First-principles data

According to PET-OMAD-S (machine-learned potential), ordered In0.8Ga0.2Sb in No. 160 has a shear modulus (Hill average) of 20.76 GPa, a Young's modulus (Hill average) of 53.49 GPa, an elastic constant C11 of 73.67 GPa, an elastic constant C12 of 26.88 GPa, an elastic constant C13 of 24.67 GPa and an elastic constant C33 of 79.43 GPa.

At the LDA level, lutetium orthoaluminate in No. 155 shows a density of 7.749 g/cm³, a mean distance to the nearest neighbour of 1.978 Å, a lattice constant a of 5.215 Å, a lattice constant c of 13.64 Å and a mean distance from the Lu site to its 6 nearest neighbours of 2.196 Å. Experimentally, LuAlO3 (perovskite, Pnma) has a density of 8.34 g/cm³ (single crystal).

At the PBEsol level, ordered PtNiSi0.5Ge1.5 in No. 6 shows a lattice constant a of 5.439 Å, a lattice constant b of 3.557 Å, a lattice constant c of 5.940 Å, a density of 10.89 g/cm³, a mean distance to the nearest neighbour of 2.364 Å and a β of the conventional cell of 90.19 °.

At the GLLB-SC level, ordered Mg0.25Cd0.25Zn0.5S in No. 156 (uniaxial strain ε = -1% along [0001]) shows a hole mass (harmonic mean over directions) of 0.624 m_e.

At the PBE level, GeSiS4 in I-4 (-1.5% uniaxial strain along [001]) shows a lattice constant a of 5.760 Å, a lattice constant c of 8.771 Å, a density of 2.613 g/cm³, a mean distance to the nearest neighbour of 2.169 Å, a shortest distance from Si to its first shell of neighbours of 2.150 Å and a longest distance from Si to its first shell of neighbours of 2.150 Å.

According to PBE, Nb6Fe8Zn15 in No. 225 has a largest spin moment on one atom of 1.570 μB.

According to PBEsol, kalsilite (KAlSiO4) in P63 (+1% biaxial strain in the (0001) plane) has an energy relative to the unstrained cell of 0.801 meV/atom and a mean in-plane stress, positive in tension of 1.138 GPa.

According to optB88-vdW, WReS2Te2 in No. 187 has a volume of 22.6 Å³ per atom.

At the LDA level, FeIrMn2 in No. 225 (uniaxial strain ε = +1% along [001]) shows a calculated band gap of 0.00 eV.

At the MACE-MPA-0 (machine-learned potential) level, VNbN2 in P-3m1 shows a formation energy of -0.91 eV per atom.

According to MACE-MPA-0 (machine-learned potential), Ge4WSnO8 in No. 10 (remark: doubtful: it relaxed to a cell whose proportions differ from the given one's by over 8%) has a lowest optical phonon at the zone centre (negative if imaginary) of 64.77 cm⁻¹.

At the GFN1-xTB (tight binding) level, ordered Sn0.375Si0.625 in No. 15 shows a shear modulus (Hill average) of 30.26 GPa, a Young's modulus (Hill average) of 80.20 GPa, a Poisson's ratio (Hill average) of 0.325, a Vickers hardness (empirical estimate) of 4.570 GPa, a longitudinal speed of sound in a polycrystal of 5.377 km/s and a transverse speed of sound in a polycrystal of 2.738 km/s.

At the PBE level, TiTa2NbAl12 in No. 47 (under +4.5% shear between [010] and [001]) shows a density of states within about 0.4 eV of the Fermi level of 0.250 states/eV per atom, an energy relative to the unstrained cell of 10.39 meV/atom and a shear stress of 4.627 GPa.

At the TPSS level, Fe3CoB4 in No. 6 shows a calculated band gap of 0.00 eV.

At the PET-MAD-S 1.6 (machine-learned potential) level, TaSi2C3 in No. 156 ((0001) in-plane biaxial strain of -1.6%) shows a volume of 11.3 Å³ per atom.

According to PBE, Sr2ZrTiO6 in P4/mmm (at 1.5 GPa) has a lattice constant a of 5.708 Å, a lattice constant c of 4.072 Å, a density of 5.136 g/cm³, a mean distance to the nearest neighbour of 2.159 Å, a shortest distance from O to its first shell of neighbours of 1.955 Å and a longest distance from O to its first shell of neighbours of 2.081 Å.

At the SevenNet-l3i5+D3(BJ) (machine-learned potential) level, Mg2PI in No. 160 shows a volume of 28.2 Å³ per atom.

According to PBE, Ca2Ni3Ge2 in No. 51 has a net magnetic moment of 0.00 μB per atom.

At the PBEsol level, chromium orthoborate in No. 167 (ferromagnetic configuration) shows a volume of 8.6 Å³ per atom. Experiment gives CrBO3 (R-3c) a volume of 8.59 Å³/atom (diffraction).

According to PBE+U, Hg2Cr2OF6 in No. 141 has a net magnetic moment of 0.00 μB per atom.

At the PBEsol level, ordered Ta0.5Nb0.5Se4 in No. 89 shows a volume of 22.0 Å³ per atom.

According to HSE06@PBE, SnGe2SiO8 in Cmm2 has a calculated smallest direct gap of 3.616 eV.

According to PET-OMAD-S (machine-learned potential), B2 RuGa in No. 221 has a volume of 13.3 Å³ per atom. As measured, RuGa (Pm-3m) has a volume of 13.64 Å³/atom (diffraction).

At the PBE+D3(BJ) level, magnesium silicon nitride in No. 160 shows an elastic constant C33 of 347.6 GPa, an elastic constant C44 of 45.96 GPa, a Poisson's ratio (Hill average) of 0.290, a longitudinal speed of sound in a polycrystal of 9.042 km/s, a transverse speed of sound in a polycrystal of 4.920 km/s and an elastic Debye temperature of 736.6 K. In experiments on MgSiN2 (Pna21), the Poisson's ratio is 0.237 (ceramic), the longitudinal speed of sound is 10.33 km/s (polycrystal), the transverse speed of sound is 5.99 km/s (polycrystal) and the Debye temperature is 900 K (polycrystal, from elastic constants).